Q: What does EAM (force field) give for Al₂W₅ in R3̄m, #166 (remark: without LO-TO splitting)?
A: The ω_max(Γ) is 297 cm^-1.

Task: estimate the PBEsol result for C₂Ti₂W in P4/mbm, #127 (remark: without LO-TO splitting).
Answer: ω_max(Γ) 638 cm^-1

Q: What does r2SCAN give for MgZrPdHg in F-43m (remark: without LO-TO splitting)?
A: The ω_max(Γ) is 234 cm^-1.

Task: estimate the PET-OMAD-S (machine-learned potential) result for ordered SnCdSe₀.₅Te₁.₅ in Cmmm, #65 (remark: without LO-TO splitting).
Answer: ω_max(Γ) 130 cm^-1

Task: estimate the HSE06 result for Al₁₀TiW in P312, #149 (remark: without LO-TO splitting).
Answer: ω_max(Γ) 391 cm^-1

Q: What does PET-OMat-S (machine-learned potential) give for Zn6S5Te in R3 (remark: without LO-TO splitting)?
A: The ω_max(Γ) is 307 cm^-1.

Task: estimate the MACE-MPA-0 (machine-learned potential) result for CaO₂Zn in Pmmn, #59 (remark: without LO-TO splitting).
Answer: ω_max(Γ) 476 cm^-1

Task: estimate the SevenNet-0+D3(BJ) (machine-learned potential) result for C₅H₈N₄O₄ in Cc, #9 (remark: without LO-TO splitting).
Answer: ω_max(Γ) 3422 cm^-1

Task: estimate the PET-OMAD-S (machine-learned potential) result for AlIn₅N₇Sb in R3m, #160 (remark: without LO-TO splitting).
Answer: ω_max(Γ) 542 cm^-1

Task: estimate the GAM result for CsAg2TlSe2 in P-3m1 (remark: without LO-TO splitting).
Answer: ω_max(Γ) 109 cm^-1

Q: What does HISS give for CaNiSi₂ in R3̄m, #166 (remark: without LO-TO splitting)?
A: The ω_max(Γ) is 351 cm^-1.

Task: estimate the SevenNet-l3i5 (machine-learned potential) result for F₆ReSr in R3̄, #148 (remark: without LO-TO splitting).
Answer: ω_max(Γ) 604 cm^-1

Task: estimate the PBEsol result for BeHgGeSe4 in I-4 (remark: without LO-TO splitting).
Answer: ω_max(Γ) 493 cm^-1

Q: What does SevenNet-0 (machine-learned potential) give for Mg3HgZnS5 in R3m (remark: without LO-TO splitting)?
A: The ω_max(Γ) is 344 cm^-1.

Q: What does PBEsol give for InNi₆Sb in P4/mmm, #123 (remark: without LO-TO splitting)?
A: The ω_max(Γ) is 262 cm^-1.

Q: What does MACE-MPA-0 (machine-learned potential) give for CoNi₄Pd₂ in Imm2, #44 (remark: without LO-TO splitting)?
A: The ω_max(Γ) is 237 cm^-1.

Task: estimate the rev-vdW-DF2 result for AlGeSr in P6̄m2, #187 (remark: without LO-TO splitting).
Answer: ω_max(Γ) 344 cm^-1

Task: estimate the PBEsol result for CCrV in P3̄1m, #162 (remark: without LO-TO splitting).
Answer: ω_max(Γ) 760 cm^-1

Experiment gives CO2 (alpha-CO2 (cubic), Pa-3) a highest zone-centre phonon of 2344 cm⁻¹ (film, 65 K, infrared transmission spectroscopy).
Task: estimate the HSE06+D3 result for CO₂ in P4₂/mnm, #136 (under an applied pressure of 0.5 GPa) (remark: without LO-TO splitting).
Answer: ω_max(Γ) 2432 cm^-1

Q: What does PET-OMat-S (machine-learned potential) give for AlGaN₃Y in Imm2, #44 (remark: without LO-TO splitting)?
A: The ω_max(Γ) is 608 cm^-1.

Q: What does PET-MAD-S 1.6 (machine-learned potential) give for Au₆SnSr₂ in Fm3̄m, #225 (remark: without LO-TO splitting)?
A: The ω_max(Γ) is 159 cm^-1.

Q: What does PET-OMat-S (machine-learned potential) give for BaP₂V in P4/nmm, #129 (remark: without LO-TO splitting)?
A: The ω_max(Γ) is 445 cm^-1.

Q: What does PET-OMAD-S (machine-learned potential) give for AgCl₆Rb₂Rh in Fm3̄m, #225 (remark: without LO-TO splitting)?
A: The ω_max(Γ) is 313 cm^-1.

Task: estimate the rVV10 result for C₆H₉N₃Se₂ in P2₁, #4 (remark: without LO-TO splitting).
Answer: ω_max(Γ) 3178 cm^-1